With HSE06@PBE, we obtain for K2TaNbO6 (space group R3m) a computed smallest direct gap of 3.857 eV.
In experiments on GaP (wurtzite, P63mc), the band gap is 2.13 eV (nanostructure, 4 K). With PBE0@PBE, we obtain for wurtzite GaP (space group P63mc) (+2.4% uniaxial strain along [11-20], other dimensions held) a computed band gap of 2.42 eV.
Calculations on Si4C3Ge (space group P3m1) with DFT-PBE yield a density of states within about 0.2 eV of the Fermi level of 0.216 states/eV per atom.
With MACE-MPA-0 (machine-learned potential), we obtain for ordered Na$_{0.5}$Li$_{0.5}$Ti$_2$O$_4$ (space group F$\bar{4}$3m) a shear modulus (Hill average) of 44.78 GPa, a Young's modulus (Hill average) of 120.6 GPa, an elastic constant C11 of 170.2 GPa, an elastic constant C12 of 110.6 GPa and an elastic constant C44 of 58.86 GPa.
With DFT-PBEsol, we obtain for D022 Al$_3$Mo ([110] axis strained uniaxially by +0.8%) a mean transverse strain of -0.133 %.
With DFT-PBE, we obtain for BaPbNb2O6 (space group P4/mmm) a lowest optical phonon at the zone centre (negative if imaginary) of -32.92 cm⁻¹.
With vdW-DF-C09, we obtain for TaMo2ReS8 (space group Pmm2) (remark: doubtful: it includes the strain energy of another functional's geometry) a formation energy of -1.04 eV per atom.
Calculations on HSeY (space group P$\bar{6}$m2) ([11$\bar{2}$0] axis strained uniaxially by -2.4%) with DFT-PBEsol (remark: without LO-TO splitting) yield a highest zone-center phonon frequency of 1189 cm⁻¹.
Calculations on F$_3$LiNi (space group R$\bar{3}$) with PBE+U yield a formation energy of -2.68 eV per atom.
With DFT-PBEsol, we obtain for AlGa$_2$Sb$_3$ (space group Imm2) ([100] axis strained uniaxially by -3%) a lattice constant a of 4.212 Å, a lattice constant b of 13.02 Å, a lattice constant c of 6.204 Å, a density of 5.189 g/cm³, a mean distance to the nearest neighbour of 2.632 Å and a shortest distance from Al to its first shell of neighbours of 2.643 Å.
Calculations on Al$_3$CoRh$_4$ (space group P3m1) with DFT-PBE (remark: doubtful: it includes the strain energy of another functional's geometry) yield a formation energy of -0.46 eV per atom.
Calculations on TiNbC2 (space group P4/mmm) with PET-OMat-S (machine-learned potential) yield a bulk modulus of 268 GPa.
With PET-OMat-S (machine-learned potential), we obtain for CdPbSeTe (space group R3m) a volume of 29.3 Å³ per atom.
Calculations on Cu$_5$In$_3$O$_4$ (space group Cm) (at p = 7.5 GPa) with DFT-r2SCAN yield a longest distance from Cu to its first shell of neighbours of 1.870 Å and a change in volume of -8.201 %.
Calculations on NO$_6$PRb$_2$ (space group Pm) with HSE06@PBE yield a computed smallest direct gap of 5.126 eV.
Calculations on AlBiInP (space group Pm) with PET-OMAD-S+D3(BJ) (machine-learned potential) (remark: without LO-TO splitting) yield a highest zone-center phonon frequency of 379 cm⁻¹.
Experimentally, unstrained Cu2NiZn (P4/mmm) has a volume of 12.01 Å³/atom (diffraction). With PET-OMAD-S (machine-learned potential), we obtain for Cu$_2$NiZn (space group P4/mmm) ([001] axis strained uniaxially by -1.5%) a volume of 11.4 Å³ per atom.
Calculations on CoFe$_2$Ni$_8$Pt (space group Amm2) ([001] axis strained uniaxially by -1.2%) with PET-OMat-S (machine-learned potential) yield an energy relative to the unstrained cell of 1.286 meV/atom and a uniaxial stress, positive in tension of -3.103 GPa.
Calculations on Al3GaSb4 (space group P-43m) (at 6 GPa) with PBE+D3 yield a computed band gap of 0.68 eV.
Calculations on Mn3Ir (space group P63/mmc) with DFT-PBEsol yield a density of states within about 0.2 eV of the Fermi level of 1.099 states/eV per atom.
With DFT-PBEsol, we obtain for HfNb$_5$Si$_6$Ti$_4$ (space group Amm2) (in the HfZr$_5$Ti$_4$Si$_6$ lattice) a density of states within about 0.4 eV of the Fermi level of 0.911 states/eV per atom.
With CHGNet 0.3.0 (machine-learned potential), we obtain for ordered Al$_{0.5}$Ga$_{0.5}$B$_2$N$_3$ (space group Pm) (-3% biaxial strain parallel to (001)) an energy relative to the unstrained cell of 20.58 meV/atom and a mean in-plane stress, positive in tension of -14.29 GPa.
With PBE+D3, we obtain for LaCeBr6 (space group P-6) (+3% uniaxial strain along [0001]) a largest spin moment on one atom of 0.958 μB.
Calculations on Ni$_4$Pt$_2$Si$_3$ (space group Amm2) (uniaxially strained by +1% along [010], zero transverse strain) with DFT-PBEsol yield a density of states within about 0.2 eV of the Fermi level of 0.251 states/eV per atom.